* SnPbO2 in P4mm, nanosheet, number of layers: 3: rev-vdW-DF2 (remark: doubtful) ionization energy 5.60 eV
* Sc2AlN3 in Cmcm, (001) surface, 8.7 Å film: LDA ionization energy 3.89 eV
* WZ AlAs(11-20), 8.1 Å thick film: PBEsol ionization energy 5.54 eV; vs observed: AlAs (F-43m): ionisation energy 6 eV
* WS2 in P63/mmc, sheet, 1 layer: PBE+SOC ionization energy 5.47 eV; vs observed: WS2 (R3m): ionisation energy 5.74 eV (film, 1 layer)
* GeSiO4(110) in C2221, 10.2 Å thick film: PBE+D3(BJ) ionization energy 8.32 eV
* t-HfO2(100), 5.4 Å thick film: LDA ionization energy 5.04 eV
* A-type Sc2O3(0001), 5.5 Å thick film: HSE06 ionization energy 8.11 eV
* SnSiO4, (010) film, about 10 Å thick ({110} on the underlying tetragonal axes): PBE ionization energy 6.99 eV
* SnNaP(11-20) in P63mc, 7.7 Å thick film: r2SCAN ionization energy 3.82 eV
* antifluorite Na2O(111), 12.8 Å thick film: HSE06@PBE ionization energy 4.35 eV
* Al3ScN4(010) in Cm, 4.8 Å thick film: PBE ionization energy 4.79 eV
* HfSrO3(100) in Pnma, 11.6 Å thick film: PBEsol ionization energy 5.89 eV
* CdMgAsCl(11-20) in P3m1, 8.8 Å thick film: PBEsol (remark: doubtful: the cells may differ in a second way, such as a distortion that only some of them made, so their differences needn't come from the stated change) ionization energy 5.43 eV
* hexagonal La2O2S(11-20) in P-3m1, 6.0 Å thick film: PBEsol+D3 ionization energy 3.79 eV
* InAlSbBi(11-20) in R3m, 4.6 Å thick film: PBE ionization energy 4.74 eV
* chalcopyrite GaCuS2(110), 7.6 Å thick film: revPBE ionization energy 5.24 eV
* rocksalt NaCl(001), 5.6 Å thick film: LDA ionization energy 6.78 eV; vs observed: NaCl (Fm-3m): ionisation energy 9 eV
* MoWSe4 in C2/m, nanosheet, number of layers: 2: PBE+D3(BJ) ionization energy 5.00 eV
* brookite TiO2 in Pbca, (010) surface, 13.9 Å film: r2SCAN ionization energy 8.10 eV; vs observed: TiO2 (phase not stated): ionisation energy 7.3 eV
* BaSeS(010) in Cc, 9.6 Å thick film: HSE06@PBE ionization energy 4.94 eV
* ZnTe(110) in F-43m, 10.9 Å thick film: HSE06 ionization energy 5.73 eV; vs observed: ionisation energy 5.76 eV ((110) face)
* Ta2O5 in Pmmn, (010) surface, 13.1 Å film: LDA ionization energy 5.81 eV
* ferroelectric NbLiO3(11-20) in R3c, 5.1 Å thick film: PBEsol ionization energy 6.37 eV
* Mg2SrCO, (11-20)-cut slab, film thickness ~8 Å, plane indexed on the ordered lattice, Ca replacing the outermost Sr atoms: HSE06 (remark: doubtful: the step to a band edge, which was taken from another method's bands, may not hold here) ionization energy 3.23 eV